Calculated properties

PET-MAD-S 1.6+D3(BJ) (machine-learned potential) gives SrPbAsI (Pmm2) a volume of 46.1 Å³/atom.

DFT (PBE) gives Cs5LiTe3 (P-62m) (2 GPa) a volume of 45.3 Å³/atom.

DFT (PBE) predicts that TbNiSi (Pnma) has a volume of 17.2 Å³/atom.

DFT (PBEsol) predicts that fcc rhodium has a volume of 13.5 Å³/atom. Experiment gives it a volume of 13.75 Å³/atom (diffraction).

DFT (PBEsol) predicts that OsFeSb3As (Pm) (ε_[010] = -1.5%, uniaxial) has a volume of 19.0 Å³/atom.

PBE+D3(BJ) gives SnTiN2Cl2 (Pmm2) a volume of 18.0 Å³/atom.

rigid-ion Morse (force field) predicts that TiSiO4 (titanium orthosilicate) (Cmmm) (under biaxial strain of -1% in the (001) plane) has a volume of 9.3 Å³/atom.

PBE+D3 predicts that defect chalcopyrite zinc indium telluride (under biaxial strain of -0.8% in the (001) plane) has a volume of 33.5 Å³/atom.